GeSSe in P4/mbm
functional: PBEsol
remark: without LO-TO splitting
ω_max(Γ): 466 cm⁻¹

PdSiZr in P-62m
functional: PET-OMat-S (machine-learned potential)
remark: without LO-TO splitting
ω_max(Γ): 345 cm⁻¹

IrPdPtSi3 in P4mm
functional: MACE-MPA-0 (machine-learned potential)
remark: doubtful: it relaxed to a cell whose proportions differ from the given one's by over 8%; without LO-TO splitting
ω_max(Γ): 327 cm⁻¹

BiO6PbSbSr in F-43m
functional: vdW-DF-cx
remark: without LO-TO splitting
ω_max(Γ): 702 cm⁻¹

C2Gd in C2/m
functional: r2SCAN
remark: without LO-TO splitting
ω_max(Γ): 1752 cm⁻¹

AuO3V in R-3
functional: PET-MAD-S 1.6 (machine-learned potential)
remark: without LO-TO splitting
ω_max(Γ): 786 cm⁻¹

CO2 in Pnma, at 3 GPa
functional: rev-vdW-DF2
remark: doubtful: the differences between the cells may be largely numerical noise or rounding; without LO-TO splitting
ω_max(Γ): 2342 cm⁻¹
observed: CO2 (alpha-CO2 (cubic), Pa-3): highest zone-centre phonon = 2344 cm⁻¹ (film, 65 K, infrared transmission spectroscopy)

C6CuF5 in Cmcm
functional: PET-MAD-S 1.6+D3(BJ) (machine-learned potential)
remark: without LO-TO splitting
ω_max(Γ): 1618 cm⁻¹

WMn2Ge in P4/mmm
functional: MACE-MPA-0 (machine-learned potential)
remark: without LO-TO splitting
ω_max(Γ): 218 cm⁻¹

LaPt4NiGa2 in R-3m
functional: PET-OMat-S (machine-learned potential)
remark: without LO-TO splitting
ω_max(Γ): 243 cm⁻¹

Al3CoNi3Pt in P4mm
functional: PBEsol
remark: without LO-TO splitting
ω_max(Γ): 379 cm⁻¹

AgPd2S4 in P2/m
functional: MACE-MPA-0 (machine-learned potential)
remark: without LO-TO splitting
ω_max(Γ): 327 cm⁻¹

Ge2Mn3Zn in P6/mmm
functional: LDA
remark: doubtful; without LO-TO splitting
ω_max(Γ): 346 cm⁻¹

CoNbSi in F-43m
functional: SevenNet-l3i5 (machine-learned potential)
remark: without LO-TO splitting
ω_max(Γ): 290 cm⁻¹

Cl4Cs2Pb in C2/m
functional: WC
remark: without LO-TO splitting
ω_max(Γ): 202 cm⁻¹

Au3CoNi12 in P4/mmm
functional: PET-OMat-S (machine-learned potential)
remark: without LO-TO splitting
ω_max(Γ): 270 cm⁻¹

C38H40Cl6N6O2S2 in P-1, at 2 GPa
functional: PET-OMAD-S+D3(BJ) (machine-learned potential)
remark: without LO-TO splitting
ω_max(Γ): 3082 cm⁻¹

Au5Cl4F in I4/mmm
functional: SevenNet-l3i5+D3(BJ) (machine-learned potential)
remark: without LO-TO splitting
ω_max(Γ): 328 cm⁻¹

Cu4N12OSb6 in I-43m
functional: MACE-MPA-0 (machine-learned potential)
remark: without LO-TO splitting
ω_max(Γ): 652 cm⁻¹

HfAuGa in P-62m
functional: MACE-MPA-0 (machine-learned potential)
remark: without LO-TO splitting
ω_max(Γ): 179 cm⁻¹

AgAu3Ga4O8 in R-3m
functional: MACE-MPA-0 (machine-learned potential)
remark: without LO-TO splitting
ω_max(Γ): 562 cm⁻¹

Ba3SnO5 in P-43m
functional: PBEsol
remark: without LO-TO splitting
ω_max(Γ): 650 cm⁻¹

Au5W in Cmmm
functional: PET-OMat-S (machine-learned potential)
remark: without LO-TO splitting
ω_max(Γ): 140 cm⁻¹

Hg2NaSb2Tl in P-3m1
functional: vdW-DF2
remark: without LO-TO splitting
ω_max(Γ): 101 cm⁻¹

BrC5Cl3OS in P2_1/c
functional: SevenNet-l3i5+D3(BJ) (machine-learned potential)
remark: without LO-TO splitting
ω_max(Γ): 1711 cm⁻¹

Al7N2P2Sb3 in R3m
functional: PET-OMat-S (machine-learned potential)
remark: without LO-TO splitting
ω_max(Γ): 677 cm⁻¹

C7H5F2NO in P2_1
functional: r2SCAN+D3(BJ)
remark: without LO-TO splitting
ω_max(Γ): 3324 cm⁻¹

O6PtY2Zn in R-3
functional: MACE-MPA-0 (machine-learned potential)
remark: without LO-TO splitting
ω_max(Γ): 608 cm⁻¹

GaV2 in Cmcm
functional: PET-MAD-S 1.6 (machine-learned potential)
remark: without LO-TO splitting
ω_max(Γ): 315 cm⁻¹

AgBr5Mg2 in Cmcm
functional: PBE0-1/3
remark: without LO-TO splitting
ω_max(Γ): 272 cm⁻¹

Hf2N7Ti3V2 in R3m
functional: PET-OMat-S (machine-learned potential)
remark: without LO-TO splitting
ω_max(Γ): 569 cm⁻¹

O2Ta in I4_1/a, +1.5% shear strain between [110] and [001]
functional: MACE-MPA-0 (machine-learned potential)
remark: without LO-TO splitting
ω_max(Γ): 669 cm⁻¹